Computed values

Li2MgW2O8 [P-1, triclinic] | r2SCAN | r²SCAN energy gap without spin-orbit interaction 4.08 eV
Ga2S3 [Cm, monoclinic] | r2SCAN | r²SCAN energy gap without spin-orbit interaction 1.99 eV; vs experiment: Ga2S3 (monoclinic, Cc): band gap 3.05 eV (single crystal, 300 K, thermoreflectance)